DFT results

GaCd₂AgTe₄ in I4̄2m, tetragonal was studied in DFT-HSE06, where its calculated min. direct gap equals 1.34 eV and its crystallographic density Dx equals 5.72 g/cm^3. Within DFT-HSE06, RhCaKH₆ in F4̄3m, cubic is found to have a calculated min. direct gap of 4.46 eV. Within DFT-HSE06, AuNa₃Se₂ in R3̄c, rhombohedral is found to have a calculated min. direct gap of 3.55 eV. Re₃InSe₄Br₂ in C2/m, monoclinic was studied in DFT-HSE06, where its calculated min. direct gap equals 2.12 eV. Experiment gives CsBr (Pm-3m) a band gap of 7.3 eV and a density of 4.44 g/cm³ (Tl-activated scintillator). Within HSEsol, CsCl-type CsBr in Pm3̄m, cubic is found to have a calculated min. direct gap of 5.63 eV and a crystallographic density Dx of 4.61 g/cm^3. AlTe in P63/mmc was studied in DFT-HSE06, where its calculated min. direct gap equals 2.38 eV. Within DFT-HSE06, Ba2AgReO6 in Fm-3m is found to have a calculated min. direct gap of 2.37 eV. GaTl₄LiO₄ in I4̄, tetragonal was studied in DFT-HSE06, where its calculated min. direct gap equals 2.30 eV. CdHg₂Cs₂Te₄ in Ibam, orthorhombic was studied in DFT-HSE06, where its calculated min. direct gap equals 2.19 eV. Within DFT-HSE06, NiPS in P2₁, monoclinic is found to have a calculated min. direct gap of 1.73 eV. Within DFT-HSE06, half-Heusler ScAuSn in F-43m is found to have a calculated min. direct gap of 1.72 eV. In the lab, Lu2CdS4 (Fd-3m) shows a band gap of 2.5 eV (powder, 300 K, optical). Lu2CdS4 in Fd-3m was studied in DFT-HSE06, where its calculated min. direct gap equals 2.14 eV. Ba2SeF2 in P-3m1 was studied in DFT-HSE06, where its calculated min. direct gap equals 4.13 eV. Within r²SCANh, Zr2I3Br in Cm is found to have a calculated min. direct gap of 0.92 eV and a crystallographic density Dx of 5.48 g/cm^3. As measured, CdS (greenockite, P63mc) has a band gap of 2.4 eV. B1 CdS was studied in DFT-HSE06, where its calculated min. direct gap equals 2.88 eV. Y₄Si₂Te₉ in C2/m, monoclinic was studied in DFT-HSE06, where its calculated min. direct gap equals 1.44 eV.